First-principles data

PBEsol gives HfZrTiN<sub>3</sub> [P3m1] an electronic density of states near the Fermi level (within about 0.2 eV) of 0.337 states/eV per atom. PBEsol predicts that Nb2O5 [Pbam] has an energy difference ΔE with respect to the I4/mmm phase of -63.02 meV per atom. PBEsol predicts that CsAgO [I4/mmm] (at p = 6 GPa) has a V/N of 21.8 Å^3/atom. Experimentally, CsAgO (I4/mmm) at ambient pressure has a volume of 26.96 Å³/atom (diffraction). HSE06@PBE predicts that ordered Hf<sub>0.5</sub>Zr<sub>0.5</sub>O<sub>2</sub> [Pmmn] (+0.8% (001) biaxial strain) has a calculated min. direct gap of 6.171 eV. GW (G0W0@PBE) gives tetragonal perovskite lead titanate a calculated band gap E<sub>g</sub> of 3.48 eV. WC predicts that a two-dimensional crystal of gallium telluride (GaTe) (+3% in-plane uniaxial strain perpendicular to the shortest lattice vector) has an ionization potential of 5.23 eV. SCAN predicts that chromium(II) iodide (CrI<sub>2</sub>) [P2<sub>1</sub>] (+3% (010) biaxial strain) has a magnetic moment per atom of 0.00 μB/atom. PET-OMat-S (machine-learned potential) predicts that Hf3N4 [I-43d] has a ΔE<sub>f</sub> of -1.56 eV per atom. PBEsol predicts that a sheet of GaSe (on the lattice of GaS) has an electron affinity of 3.58 eV. PBEsol predicts that Y<sub>2</sub>ScInN<sub>4</sub> [R3m] ((0001) biaxial strain, ε<sub>∥</sub> = -4.5%, ε<sub>⊥</sub> = 0) has a calculated band gap E<sub>g</sub> of 0.42 eV. PBE predicts that CuSbSeTe [P3m1] has a V/N of 26.1 Å^3/atom. PBEsol predicts that In3Al3PAs5 [Cm] (-4.5% uniaxial strain along [001]) has an electron effective mass of 0.07 m₀. LDA gives TaReS<sub>2</sub>Se<sub>2</sub> [P3m1] an electronic density of states near the Fermi level (within about 0.2 eV) of 0.787 states/eV per atom and a largest atomic spin magnetic moment of 0.001 Bohr magnetons. PBEsol gives YIn<sub>5</sub>N<sub>6</sub> [P2/m] a V/N of 12.9 Å^3/atom. PBE predicts that ScAlO3 [R3c] has a hole conductivity effective mass (directional harmonic mean) of 1.109 m₀, a G<sub>VRH</sub> of 98.44 GPa, an isotropic Young's modulus in the Voigt–Reuss–Hill (VRH) scheme of 249.5 GPa, an elastic stiffness coefficient c<sub>11</sub> of 363.2 GPa and an elastic stiffness coefficient c<sub>12</sub> of 163.7 GPa. Experiment gives ScAlO3 (perovskite, Pnma) a shear modulus of 140 GPa (isotropic aggregate value). rigid-ion Morse (force field) predicts that zirconium germanate (ZrGeO<sub>4</sub>) [I-4m2] (remark: doubtful: it relaxed to a cell whose proportions differ from the given one's by over 8%) has a bulk elastic modulus of 217 GPa. In the lab, ZrGeO4 (I41/a) shows a bulk modulus of 238 GPa (high-pressure angle-dispersive powder X-ray diffraction). PBE+D3(BJ) predicts that ordered Hf<sub>0.5</sub>Ti<sub>0.5</sub>Se<sub>2</sub> [C2/m] (-0.75% (001) biaxial strain) has a calculated band gap E<sub>g</sub> of 0.00 eV. PBEsol predicts that ordered Ge<sub>0.5</sub>Si<sub>0.5</sub>O<sub>2</sub> [I-4] has a calculated band gap E<sub>g</sub> of 4.58 eV. PBEsol predicts that NiAs-type nickel(II) sulfide (+1.2% (11-20) biaxial strain) (remark: doubtful) has a ⟨v<sub>F</sub>⟩ of 3.440 10⁵ m/s. r2SCAN predicts that ordered Sn<sub>0.75</sub>Si<sub>0.25</sub> [P-4m2] (under uniaxial strain of +1.6% in the [110] direction) has a V/N of 31.3 Å^3/atom. B3LYP predicts that cadmium indium selenide (CdIn<sub>2</sub>Se<sub>4</sub>) [I-42m] (at p = 3 GPa) has a calculated band gap E<sub>g</sub> of 1.84 eV. As measured, CdIn2Se4 (phase not stated) at ambient pressure has a band gap of 1.55 eV (298 K). r2SCAN predicts that TaSnC<sub>2</sub> [P6<sub>3</sub>mc] (at p = 5 GPa) has an electronic density of states near the Fermi level (within about 0.2 eV) of 0.294 states/eV per atom. LDA predicts that SrSnO<sub>2</sub> [P4mm] has a V/N of 15.9 Å^3/atom. MS2 predicts that TiRu<sub>3</sub>Al<sub>6</sub> [Amm2] (at p = 20 GPa) has an electronic density of states near the Fermi level (within about 0.2 eV) of 0.335 states/eV per atom.